DFT results

[r2SCAN] CaMgIn (P4/nmm), Sn substituting for Mg, 1 in 16: density of states within about 0.4 eV of the Fermi level = 0.455 states/eV per atom
[PBEsol] stannite SnCdCu2Te4, Zr dopant on a Cd site, 1 in 4 (remark: doubtful): substitution energy = -0.2 eV
[PBEsol] Pd3NiMn4 (I4/mmm) (remark: not the ground state): volume = 14 Å³ per atom
[r2SCAN+rVV10] Sn2SbSe4 (Fdd2), (100) surface, 3.5 Å film (remark: doubtful: it includes the strain energy of another functional's geometry): surface energy = 0.4 J/m²
[v2-sregTM] β-AuTi3: density of states within about 0.4 eV of the Fermi level = 1.084 states/eV per atom
[HSE12] Cu2LiKCl4 (I222), neutral Cl monovacancy, 32-atom cell: computed widest gap near the Fermi level = 1.858 eV, computed gap between filled and empty levels = 1.524 eV, net spin moment of the cell = 1 μB
[HSE06] rock-salt tin monoselenide, Ta dopant on a Sn site, 1 in 16 (remark: doubtful: the moment doesn't fit the electron count, so bands are partly filled on this k-mesh): computed gap between filled and empty levels = 0.000 eV, net spin moment of the cell = 2 μB, largest spin moment on one atom = 1.389 μB
[HSE06] Ba2S (P4/nmm), neutral Ba monovacancy (13-fold site), 24-atom cell, S-rich (remark: doubtful: it includes the strain energy of another functional's geometry): defect formation energy = -1.0 eV
[HSE06] HfZrO4 (I41md), neutral O vacancy (site 1 of 5), 24-atom cell, from the pure elements: defect formation energy = 6.1 eV
[rev-vdW-DF2] ordered GeSe0.5Te0.5 (R3m), 2D form, 1 layer: mean distance to the nearest neighbour = 2.680 Å, height between the outermost atoms = 5.348 Å, lattice constant a = 3.915 Å
[TPSS] magnesium boron nitride(110) (P4/mmm), 4.4 Å film (remark: doubtful: it includes the strain energy of another functional's geometry): surface energy = 0.8 J/m²
[PBEsol] copper(I) tetracyanoborate (P-43m), Ti dopant on a Cu site, 1 in 4: net spin moment of the cell = 1 μB, largest spin moment on one atom = 0.477 μB
[optB86b-vdW] anti-ReO3 copper(I) nitride, vanadium dopant on a Cu site, 1 in 24 (remark: doubtful: the moment doesn't fit the electron count, so bands are partly filled on this k-mesh): net spin moment of the cell = 2.448 μB, largest spin moment on one atom = 1.777 μB
[optB88-vdW] TaIrGe (F-43m), Co substituting for Ir, 1 in 8 (remark: doubtful: it includes the strain energy of another functional's geometry): substitution energy = 0.5 eV
[r2SCAN] germania(010) (Pna21), 7.2 Å film: ionization potential = 8.2 eV
[v2-sregTM] FeRuCaP2 (I-4m2): density of states within about 0.4 eV of the Fermi level = 0.429 states/eV per atom
[PBEsol] chalcopyrite cadmium tin phosphide (I-42d): computed widest gap near the Fermi level = 0.356 eV, computed gap between filled and empty levels = 0.356 eV [measured: band gap 1.17 eV (chalcopyrite, 298 K, direct)]
[HSE06] Al2ScSi (P4/mmm), In dopant on an Al site, 1 in 16: substitution energy = 0.5 eV
[HISS] Cu2AgPt(110) (P4/mmm), 3.9 Å film: computed band gap = 0.0 eV
[MEAM (force field)] palladium: volume = 15 Å³ per atom [measured: volume 14.75 Å³/atom (diffraction)]
[PET-OMat-S (machine-learned potential)] Ga4InRhY (P4/mmm), neutral Y monovacancy, 28-atom cell, from the pure elements: defect formation energy = 2.7 eV
[PET-OMat-S (machine-learned potential)] TiNb2C3 (C2/m), neutral C monovacancy (site 1 of 2), 36-atom cell, from the pure elements: defect formation energy = 0.1 eV
[r2SCAN] GaZr3O (Cmcm): lattice constant a = 3.481 Å, lattice constant b = 11.18 Å, lattice constant c = 8.707 Å
[AM05] SnZr6Mg (P-6m2) (remark: doubtful: it includes the strain energy of another functional's geometry): energy of formation = -0.2 eV per atom